Calculated properties

When Fe2Pd3Ni3 [Pm] (+1.5% biaxial strain in the (001) plane) is calculated with PBEsol, the lattice constant a is 4.492 Å, the lattice constant b is 2.675 Å, the lattice constant c is 8.550 Å, the density is 10.03 g/cm³, the mean distance to the nearest neighbour is 2.518 Å and the shortest distance from Fe to its first shell of neighbours is 2.451 Å.
When ScAg2O4 [I41/a, tetragonal] (-2% (001) biaxial strain) is calculated with r2SCAN, the lattice constant a is 5.629 Å, the lattice constant c is 9.984 Å, the density is 6.817 g/cm³, the mean distance to the nearest neighbour is 2.063 Å, the shortest distance from O to its first shell of neighbours is 2.044 Å and the longest distance from O to its first shell of neighbours is 2.352 Å.
When Hf6Co4Cu5Au [Amm2, orthorhombic] (-1.6% [001] uniaxial strain) is calculated with r2SCAN, the lattice constant a is 6.395 Å, the lattice constant b is 11.70 Å, the lattice constant c is 6.585 Å, the density is 12.28 g/cm³, the mean distance to the nearest neighbour is 2.553 Å and the shortest distance from Hf to its first shell of neighbours is 2.542 Å.
When BaAl2ZrO6 [P21/c, monoclinic] is calculated with r2SCAN, the lattice constant a is 5.518 Å, the lattice constant b is 5.199 Å, the lattice constant c is 10.54 Å, the density is 4.600 g/cm³, the mean distance to the nearest neighbour is 1.869 Å and the β of the conventional cell is 115.4 °.
When Hg3Zn4S3Te4 [R3m] is calculated with r2SCAN, the lattice constant a is 4.243 Å, the lattice constant c is 73.77 Å, the density is 6.365 g/cm³ and the mean distance to the nearest neighbour is 2.532 Å.
When cesium manganese tribromide [P63/mmc, hexagonal] is calculated with PBEsol (remark: not the ground state), the lattice constant a is 7.545 Å, the lattice constant c is 6.399 Å, the density is 4.501 g/cm³, the mean distance to the nearest neighbour is 2.877 Å, the shortest distance from Mn to its first shell of neighbours is 2.653 Å and the longest distance from Mn to its first shell of neighbours is 2.653 Å. In the lab, it shows a = 7.609 Å (CsNiCl3 type) and a density of 4.34 g/cm³ (CsNiCl3 type, X-ray density).
When In6N4PAs [P3m1, trigonal] is calculated with r2SCAN, the lattice constant a is 3.740 Å, the lattice constant c is 18.80 Å, the density is 6.203 g/cm³, the mean distance to the nearest neighbour is 2.234 Å, the shortest distance from P to its first shell of neighbours is 2.440 Å and the longest distance from P to its first shell of neighbours is 2.571 Å.
When GaB3N3P [Imm2] is calculated with rev-vdW-DF2, the lattice constant a is 2.516 Å, the lattice constant b is 9.517 Å, the lattice constant c is 10.13 Å, the density is 2.397 g/cm³ and the mean distance to the nearest neighbour is 1.544 Å.
We ran HSE06 on Cu2Ga4S6IBr [P1, triclinic] (pressure: 3 GPa) and found that its lattice constant a is 6.463 Å, its lattice constant b is 7.337 Å, its lattice constant c is 7.568 Å, its density is 4.502 g/cm³, its mean distance to the nearest neighbour is 2.283 Å and its shortest distance from Ga to its first shell of neighbours is 2.249 Å.
When Lu2Cr2C3 [C2/m] (+1.6% biaxial strain in the (100) plane) is calculated with r2SCAN, the lattice constant a is 10.30 Å, the lattice constant b is 3.322 Å, the lattice constant c is 5.523 Å, the density is 9.014 g/cm³, the mean distance to the nearest neighbour is 2.053 Å and the shortest distance from Lu to its first shell of neighbours is 2.390 Å.
We ran PBEsol on Cd2Ge2Sb3P [C2] and found that its lattice constant a is 13.26 Å, its lattice constant b is 6.237 Å, its lattice constant c is 6.140 Å, its density is 5.584 g/cm³, its mean distance to the nearest neighbour is 2.515 Å and its β of the conventional cell is 116.2 °.
When W3S2Se2Te2 [P3m1] (-2% biaxial strain in the (0001) plane) is calculated with r2SCAN+D3(BJ), the lattice constant a is 3.256 Å, the lattice constant c is 20.62 Å, the density is 9.027 g/cm³, the mean distance to the nearest neighbour is 2.544 Å, the shortest distance from W to its first shell of neighbours is 2.425 Å and the longest distance from W to its first shell of neighbours is 2.686 Å.
We ran HSE06+D3 on C5FeO5 [C2/c] (at 0.5 GPa) and found that its lattice constant a is 11.54 Å, its lattice constant b is 6.650 Å, its lattice constant c is 9.132 Å, its density is 1.956 g/cm³, its mean distance to the nearest neighbour is 1.202 Å and its shortest distance from C to its first shell of neighbours is 1.141 Å. As measured, C5FeO5 (C2/c) has a = 11.71, b = 6.8, c = 9.28 Å (X-ray diffraction, on the paper's own axes).
When B8 barium monoxide (-0.8% (11-20) biaxial strain) is calculated with HSE06, the lattice constant a is 3.765 Å, the lattice constant c is 6.541 Å, the density is 6.295 g/cm³, the mean distance to the nearest neighbour is 2.712 Å, the shortest distance from Ba to its first shell of neighbours is 2.712 Å and the longest distance from Ba to its first shell of neighbours is 2.734 Å. When unstrained BaO (Fm-3m) is measured, the density is 5.992 g/cm³.
When ZrMo2Se4Te2 [Cm, monoclinic] (+3% (010) biaxial strain) is calculated with r2SCAN+rVV10, the lattice constant a is 14.13 Å, the lattice constant b is 3.408 Å, the lattice constant c is 10.84 Å, the density is 6.328 g/cm³, the mean distance to the nearest neighbour is 2.611 Å and the shortest distance from Se to its first shell of neighbours is 2.530 Å.
When Y6AgIn5 [Cmmm, orthorhombic] (+1.6% [001] uniaxial strain) is calculated with r2SCAN, the lattice constant a is 5.271 Å, the lattice constant b is 15.82 Å, the lattice constant c is 7.547 Å, the density is 6.412 g/cm³, the mean distance to the nearest neighbour is 3.207 Å and the shortest distance from Y to its first shell of neighbours is 3.181 Å.
When TiGeSe [P4/nmm, tetragonal] is calculated with PBEsol, the lattice constant a is 3.570 Å, the lattice constant c is 7.801 Å, the density is 6.664 g/cm³ and the mean distance to the nearest neighbour is 2.630 Å.
We ran HSE06+D3 on C16H10ZnN4O2 [P-1, triclinic] and found that its lattice constant a is 3.855 Å, its lattice constant b is 8.435 Å, its lattice constant c is 10.44 Å, its density is 1.786 g/cm³, its mean distance to the nearest neighbour is 1.195 Å and its shortest distance from O to its first shell of neighbours is 1.275 Å.
When Ru2Co3Ni [Pm, monoclinic] is calculated with r2SCAN, the lattice constant a is 6.056 Å, the lattice constant b is 2.598 Å, the lattice constant c is 9.315 Å, the density is 10.26 g/cm³, the mean distance to the nearest neighbour is 2.481 Å and the β of the conventional cell is 104.8 °.
We ran r2SCAN on Al4Se4TeS [Pmm2, orthorhombic] (-3% (100) biaxial strain) and found that its lattice constant a is 7.217 Å, its lattice constant b is 6.925 Å, its lattice constant c is 10.68 Å, its density is 3.630 g/cm³, its mean distance to the nearest neighbour is 2.355 Å and its shortest distance from Al to its first shell of neighbours is 2.207 Å.
When MoPt2Se5Te [Cm, monoclinic] (+0.75% [010] uniaxial strain) is calculated with r2SCAN+rVV10, the lattice constant a is 6.151 Å, the lattice constant b is 11.22 Å, the lattice constant c is 6.404 Å, the density is 7.998 g/cm³, the mean distance to the nearest neighbour is 2.483 Å and the shortest distance from Mo to its first shell of neighbours is 2.385 Å.
When WSSe [P-6m2, hexagonal] (-0.5% (0001) biaxial strain) is calculated with r2SCAN+D3(BJ), the lattice constant a is 3.215 Å, the lattice constant c is 12.77 Å, the density is 8.568 g/cm³, the mean distance to the nearest neighbour is 2.465 Å, the shortest distance from W to its first shell of neighbours is 2.416 Å and the longest distance from W to its first shell of neighbours is 2.515 Å.
When TaNb7N4 [P3m1] is calculated with r2SCAN, the lattice constant a is 3.122 Å, the lattice constant c is 19.40 Å, the density is 8.995 g/cm³ and the mean distance to the nearest neighbour is 2.168 Å.
When TaV8Mo [C2/m, monoclinic] is calculated with r2SCAN, the lattice constant a is 12.46 Å, the lattice constant b is 4.273 Å, the lattice constant c is 5.305 Å, the density is 8.127 g/cm³, the mean distance to the nearest neighbour is 2.530 Å and the β of the conventional cell is 98.19 °.
When La2Rh2PdSn3 [Amm2] (-1% biaxial strain in the (001) plane) is calculated with r2SCAN, the lattice constant a is 4.490 Å, the lattice constant b is 4.314 Å, the lattice constant c is 19.33 Å, the density is 8.392 g/cm³, the mean distance to the nearest neighbour is 2.804 Å and the shortest distance from La to its first shell of neighbours is 3.378 Å.
We ran r2SCAN on Ir2HgGa [Fm-3m] and found that its lattice constant a is 6.303 Å, its density is 17.37 g/cm³ and its mean distance to the nearest neighbour is 2.729 Å.
When CsCaP [P4/nmm, tetragonal] is calculated with HSE06, the lattice constant a is 5.093 Å, the lattice constant c is 8.106 Å, the density is 3.222 g/cm³ and the mean distance to the nearest neighbour is 3.164 Å.
We ran r2SCAN on KAsTi2O6 [Amm2, orthorhombic] (pressure: 6 GPa) and found that its lattice constant a is 7.596 Å, its lattice constant b is 5.415 Å, its lattice constant c is 5.653 Å, its density is 4.367 g/cm³, its mean distance to the nearest neighbour is 1.914 Å and its mean distance from the Ti site to its 6 nearest neighbours is 1.966 Å.
When TaWMo2S8 [Cm, monoclinic] is calculated with r2SCAN+D3(BJ), the lattice constant a is 25.06 Å, the lattice constant b is 3.213 Å, the lattice constant c is 5.569 Å, the density is 6.176 g/cm³, the mean distance to the nearest neighbour is 2.411 Å and the β of the conventional cell is 102.8 °.
When barium thioaluminate [I422, tetragonal] is calculated with HSE06, the lattice constant a is 7.812 Å, the lattice constant c is 5.896 Å, the density is 2.949 g/cm³ and the mean distance to the nearest neighbour is 2.406 Å.
When KRbU2O6 [Fm-3m] is calculated with PBEsol, the lattice constant a is 8.594 Å, the density is 7.290 g/cm³, the mean distance to the nearest neighbour is 2.326 Å, the shortest distance from Rb to its first shell of neighbours is 3.038 Å and the longest distance from Rb to its first shell of neighbours is 3.038 Å.
When MeCN [P21/c, monoclinic] is calculated with r2SCAN+D3(BJ), the lattice constant a is 3.871 Å, the lattice constant b is 7.958 Å, the lattice constant c is 7.643 Å, the density is 1.170 g/cm³, the mean distance to the nearest neighbour is 1.112 Å and the β of the conventional cell is 98.15 °. In experiments on it, a = 4.102, b = 8.244, c = 7.97 Å (single crystal, 201 K, single-crystal X-ray diffraction, on the paper's own axes).